With PBE, we obtain for Y2TaNbO8 (yttrium tantalum niobium oxide) (space group P2, No. 3) a hole mass (harmonic mean over directions) of 1.832 m_e.
Experiment gives unstrained Au2Pb (Fd-3m) a volume of 20.75 Å³/atom (diffraction). With EAM (force field), we obtain for Au2Pb (space group Fd-3m) (-2% biaxial strain in the (001) plane) a volume of 21 Å³ per atom.